We ran HISS on cubic ZrW2O8 (No. 198) (structure from r2SCAN relaxation) and found that its calculated least direct gap is 6.05 eV. Measurements on it find a band gap of 4.0 eV.
We ran revPBE on C14 HfAl2 (No. 194) and found that its volume is 18 Å³/atom.
We ran r2SCAN-L on orthorhombic CsSmCdSe3 (No. 63) and found that its volume is 33 Å³/atom. Experiment gives it a volume of 31.66 Å³/atom (153 K, diffraction).
When wolframite-type MgWO4 is calculated with optB88-vdW (remark: without LO-TO splitting), the highest zone-center phonon frequency is 893 cm-1. Measurements on it find a highest zone-centre phonon of 916.8 cm⁻¹ (wolframite, single crystal, Raman scattering).
When monoclinic Ga4SnS7 (No. 7) is calculated with SCAN, the lattice constant a is 7.294 Å, the lattice constant b is 6.402 Å, the lattice constant c is 12.483 Å and the cell angle β is 106.45 degrees. In experiments on Ga4SnS7 (Pc), a = 7.269, b = 6.361, c = 12.408 Å (293 K, X-ray diffraction, on the paper's own axes).
When monoclinic KCu3S2 (No. 12) is calculated with vdW-DF3-opt2, the calculated least direct gap is 0.52 eV. As measured, it has a band gap of 1.46 eV (powder, UV-vis absorption).
When cubic Nd2Zr2O7 (No. 227) is calculated with rVV10, the longitudinal speed of sound is 6.75 km/s, the transverse speed of sound is 3.77 km/s and the Debye temperature is 515 K. Experiment gives it a Debye temperature of 514 K (pyrochlore, powder, calorimetric, heat capacity).
We ran r2SCAN+rVV10 on cooperite (PtS) and found that its lattice constant a is 3.474 Å and its lattice constant c is 6.117 Å. Experimentally, it has a = 3.469, c = 6.109 Å (tetragonal, B17).
When magnetite (Fe3O4) (Fd-3m) is calculated with AM05 (remark: without LO-TO splitting), the highest zone-center phonon frequency is 616 cm-1. When Fe3O4 (Fd-3m) is measured, the highest zone-centre phonon is 670 cm⁻¹ (cubic spinel (above Verwey transition), single crystal, 150 K, polarized Raman scattering).
We ran BLYP on orthorhombic CeSi (No. 62) and found that its formation energy is -0.6 eV/atom.
When hexagonal Ti5Ge3 (No. 193) is calculated with MS2, the spin moment of Ti is 0.00 μB.
When orthorhombic CsSCN (No. 62) is calculated with r2SCAN+rVV10, at 300 K with vibrations, the volume is 26 Å³/atom. Measurements on it find a volume of 26.31 Å³/atom (diffraction).
When pyrochlore La2Hf2O7 is calculated with r2SCANh, the lattice constant a is 10.758 Å. Experimentally, it has a = 10.764 Å (pyrochlore, powder, calcined at 1300 °C, synchrotron XRD).
We ran evGW0 on Sr-åkermanite (Sr2MgSi2O7) (No. 113) (structure from r2SCAN relaxation) and found that its calculated band gap is 8.1 eV. Measurements on it find an optical gap of 7.0 eV (roughly, between 10 K and room temperature, from the excitation spectra of Eu²⁺).
When monoclinic K3Ta2AsS11 (No. 9) is calculated with revPBE (remark: it relaxed far from the starting structure), the lattice constant a is 14.804 Å, the lattice constant b is 14.394 Å, the lattice constant c is 10.141 Å and the cell angle β is 99.16 degrees.
We ran vdW-DF-cx on hcp Tm (No. 194) and found that its volume is 29 Å³/atom. As measured, Tm (P63/mmc) has a volume of 30.10 Å³/atom (diffraction).